[DFT-PBE] ordered Zr0.5Ti0.5O2 (P-4m2, #115), lattice parameters set to GeTiO4 values: computed minimum vertical band gap = 2.616 eV; vs measured: unstrained Zr0.5Ti0.5O2 (alloy, Pbcn): band gap = 3.65 eV (diffuse reflectance at room temperature)
[GFN1-xTB (tight binding)] GeHfN8Si4 (Pm, #6): bulk modulus K = 125 GPa
[PBE+D3(BJ)] Au2S4W (P-42m, #111), +1.5% uniaxial deformation along [110]: average lateral strain = -0.546 %
[optB88-vdW] Al2B6Cu (C2/m, #12), (001) plane strained biaxially by -3.6%: DOS near E_F (about ±0.2 eV) = 0.165 states/eV per atom
[DFT-PBE] MnFe4Co3 (Cmm2), +0.75% biaxial strain in the (001) plane: DOS near E_F (about ±0.2 eV) = 1.008 states/eV per atom, spin polarization around the Fermi energy = -12.08 %, largest on-site spin moment = 2.610 μ_B, strain energy per atom = 1.348 meV per atom, mean in-plane normal stress in the tension-positive convention = 2.551 GPa
[SCAN] lanthanum lutetium oxide (P3m1, #156), (0001) plane strained biaxially by -0.8%: atomic volume = 14.2 A^3/atom
[DFT-PBEsol] ordered Co2Ti0.5Zr0.5Si2 (C2/m, #12): density = 6.313 g/cm^3, average nearest-neighbor distance ⟨d_NN⟩ = 2.321 angstrom, lattice parameter a = 10.24 angstrom, b-axis length = 3.662 angstrom, lattice parameter c = 7.309 angstrom, conventional unit cell angle β = 110.8 deg
[Tersoff (force field)] ordered Ge0.125Si0.875 (Amm2, #38), at 3 GPa (remark: without LO-TO splitting): highest optical phonon frequency at Γ = 549 cm^-1
[MACE-MPA-0 (machine-learned potential)] ordered Hf0.6Zr0.4O2 (I4/mmm, #139), (001) plane strained biaxially by +1.5%: strain energy per atom = 9.185 meV per atom, mean in-plane normal stress in the tension-positive convention = 8.605 GPa
[DFT-r2SCAN] InAl2BP4 (P3m1), +1.5% uniaxial strain along [0001]: strain energy per atom = 2.757 meV per atom, axial stress under uniaxial loading (tensile positive) = 3.056 GPa
[DFT-PBE] Ni3Pd (P4/mmm, #123), [110] axis strained by -3.6%, remaining dimensions unchanged: net magnetic moment μ = 0.56 Bohr magnetons per atom; vs measured: unstrained Ni0.75Pd0.25 (alloy, Fm-3m): saturation moment per atom = 0.59 μB
[PET-OMAD-S (machine-learned potential)] zinc-blende germanium carbide, +1.2% uniaxial deformation along [111]: lowest zone-centre optic mode frequency (negative when imaginary) = 640.9 cm^-1
[SevenNet-0 (machine-learned potential)] InGa3As2Sb2 (Cmm2), +1% biaxial strain in the (001) plane (remark: without LO-TO splitting): highest optical phonon frequency at Γ = 194 cm^-1
[PET-OMAD-S (machine-learned potential)] MoRu3Si3Ta2 (Amm2, #38): formation energy from the elements = -0.61 eV per atom
[DFT-PBEsol] K4NiPt (R-3m, #166): largest on-site spin moment = 0.120 μ_B
[AM05] ordered VMoGe1.5Si2.5 (Amm2, #38): DOS near E_F (about ±0.4 eV) = 0.351 states/eV per atom
[GW (G0W0@PBE)] ordered SnBr0.5I1.5 (P3m1, #156): computed minimum vertical band gap = 2.494 eV
[DFT-PBE] L12 GeNi3: atomic volume = 11.5 A^3/atom
[DFT (LDA)] Ga16Ni7Ti6 (Fm-3m, #225), at 3 GPa: computed band gap E_g = 0.00 eV
[DFT-PBE] Ba2GaO6Ta (P4/mmm, #123): CBM effective mass = 0.43 m0
[HSE06@PBE] GaIn2Sb3Te9, 2D sheet (remark: doubtful: the step to a band edge, which was taken from another method's bands, may not hold here): computed band gap E_g = 0.51 eV
[DFT-r2SCAN] Bi2O11Ti2V2 (P1, #1): computed lowest unoccupied minus highest occupied band energy on the Brillouin-zone sampling grid (can exceed the band gap, 0 if smaller than 0.1 eV) = 0.30 eV
[DFT-PBE] nickel monoarsenide (P63/mmc, #194), input structure: wurtzite (B4): computed band gap E_g = 0.00 eV; vs measured: band gap = 0 eV (niccolite, metallic, no gap)
[DFT-PBEsol] ordered SnGe0.5Si1.5N4 (Pm, #6), (001) plane strained biaxially by -1%: strain energy per atom = 2.074 meV per atom, mean in-plane normal stress in the tension-positive convention = -2.530 GPa